PBE predicts that Zr2CN in P4/mmm, tetragonal (P4/mmm order with 22% unlike pairs) has a density of states within about 0.4 eV of the Fermi level of 0.259 states/eV per atom and an energy relative to the P4mm order of 16.30 meV/atom.
LDA gives Ni2FeGe in P4/mmm, tetragonal (remark: not the ground state) a net magnetic moment of 0.58 μB/atom.
r²SCAN gives MoW3O12 in I4mm, tetragonal (at 4 GPa) a volume of 13.7 Å³/atom.
PET-OMat-S (machine-learned potential) gives AlB3N4 in P-4m2, tetragonal (+3% biaxial strain in the (110) plane) an energy relative to the unstrained cell of 23.46 meV/atom and a mean in-plane stress, positive in tension of 17.31 GPa.
PBE predicts that ferroelectric LiTaO3 in R3c (+1.5% uniaxial strain along [11-20]) (remark: doubtful) has a hole mass (harmonic mean over directions) of 2.187 m_e.
PBE+D3 predicts that Sn2S3Se in Ima2 has a mean electron effective mass of 0.37 m_e.
PBEsol predicts that HfMnLa2O6 in P4/mmm, tetragonal has a lattice constant a of 3.993 Å, a lattice constant c of 7.888 Å, a density of 8.017 g/cm³ and a mean distance to the nearest neighbour of 2.098 Å.
MACE-MPA-0 (machine-learned potential) predicts that ZnAu2PbSn2 in R3m (remark: without LO-TO splitting) has a highest zone-center phonon frequency of 129 cm-1.
HSE06 gives a two-dimensional (2D) nanosheet of manganese phosphorus trisulfide (on the lattice of MnPSe3) an ionization energy of 6.50 eV.
mBJ gives PbHgSe2 in Cm a mean electron effective mass of 0.48 m_e.
SevenNet-0 (machine-learned potential) predicts that VNb3O8 in P2/m, monoclinic (-4.5% biaxial strain in the (001) plane, other dimensions held) has an energy relative to the unstrained cell of 41.95 meV/atom and a mean in-plane stress, positive in tension of -11.32 GPa.
r²SCAN predicts that Zn3SeTe2 in P3m1, trigonal (-2% biaxial strain in the (0001) plane) has a lattice constant a of 4.130 Å, a lattice constant c of 20.98 Å, a density of 5.683 g/cm³, a mean distance to the nearest neighbour of 2.537 Å, a shortest distance from Te to its first shell of neighbours of 2.585 Å and a longest distance from Te to its first shell of neighbours of 2.643 Å.
PBE gives Co4Na3Si4 in I-43m, cubic a net magnetic moment of 0.00 μB/atom.
r²SCAN gives silver indium selenide in P3m1, trigonal a density of states within about 0.2 eV of the Fermi level of 0.154 states/eV per atom.
PBE gives HfTi3O8 in C2/m (+1.2% biaxial strain in the (001) plane) an energy relative to the unstrained cell of 2.958 meV/atom and a mean in-plane stress, positive in tension of 3.752 GPa.
LDA gives SnPbO2 in P4/nmm, tetragonal (-0.8% biaxial strain in the (001) plane) a calculated smallest direct gap of 1.627 eV.
HSE06@PBE gives Zn2CdTe3 in C222_1, orthorhombic (+2.25% biaxial strain in the (100) plane) a calculated band gap of 1.57 eV.
HSE06 gives MoHfLi2O6 in R3, rhombohedral (-0.8% biaxial strain in the (0001) plane) a calculated smallest direct gap of 4.564 eV.
PBE predicts that NiZn2O3 in P-3m1, trigonal has an elastic constant C44 of 58.69 GPa, a highest zone-centre vibration of the computed cell of 489.7 cm⁻¹, a largest spin moment on one atom of 1.532 μB, a Poisson's ratio (Hill average) of 0.338, a longitudinal speed of sound in a polycrystal of 6.214 km/s and a transverse speed of sound in a polycrystal of 3.071 km/s.
LAK predicts that ScPb2NbO6 in Amm2 has a formation energy of -2.61 eV/atom.
PBE predicts that Sn2NiPdCu4 in Pmm2, orthorhombic (-1% biaxial strain in the (001) plane) has a calculated band gap of 0.00 eV.
PBE predicts that zinc silicon nitride in P2_1/c, monoclinic (remark: doubtful) has a hole mass (harmonic mean over directions) of 1.193 m_e.
PBEsol predicts that gallium phosphide in F-43m, cubic (on the lattice of GaAs) has a shear modulus (Hill average) of 45.63 GPa, a Young's modulus (Hill average) of 103.4 GPa, an elastic constant C11 of 94.08 GPa, an elastic constant C12 of 23.27 GPa and an elastic constant C44 of 54.07 GPa. As measured, unstrained GaP (F-43m) has a shear modulus of 56.5 GPa, a C12 of 62 GPa and a C44 of 70.47 GPa (single crystal, 300 K). As measured, unstrained GaP (cubic ZnS structure, F-43m) has a C11 of 141.2 GPa. As measured, unstrained GaP (zincblende, F-43m) has a Young's modulus of 142.9 GPa (isotropic polycrystal average).
LDA gives Ti3NbC4 in R-3m, rhombohedral (-1% biaxial strain in the (0001) plane) a strain normal to the (0001) plane of 0.631 %.
PET-OMat-S+D3(BJ) (machine-learned potential) predicts that HfSiC2 in P3m1 has an elastic constant C44 of 5.21 GPa and a Poisson's ratio (Hill average) of 0.397.
PET-MAD-S 1.6+D3(BJ) (machine-learned potential) gives Al3As2Sb in Imm2, orthorhombic (+0.8% uniaxial strain along [100]) a volume of 24.7 Å³/atom.
LDA gives YF3 in Fm-3m a mean electron effective mass of 0.77 m_e.
GW (G₀W₀@PBEsol) gives Ca2AlTaO6 in I4/m (-3% uniaxial strain along [100]) a calculated band gap of 6.01 eV.
PBE gives Ti2Zr2HfN5 in I4/mmm, tetragonal (+2.4% biaxial strain in the (110) plane) a volume of 11.6 Å³/atom.
HSE06 gives TlScS2 in P6_3/mmc, hexagonal (-2% biaxial strain in the (10-10) plane) a calculated band gap of 1.40 eV. Measurements on unstrained TlScS2 (P63/mmc) find a band gap of 1.51 eV (optical).
MACE-MPA-0 (machine-learned potential) gives Pb3Si3N8 in P-6, hexagonal a lowest optical phonon at the zone centre (negative if imaginary) of -97.54 cm⁻¹.
PET-OMAD-S (machine-learned potential) gives disilicon dinitride oxide in I4/mmm, tetragonal (at 4.5 GPa) a volume of 10.6 Å³/atom. As measured, Si2N2O (Cmc21) at ambient pressure has a volume of 11.70 Å³/atom (diffraction).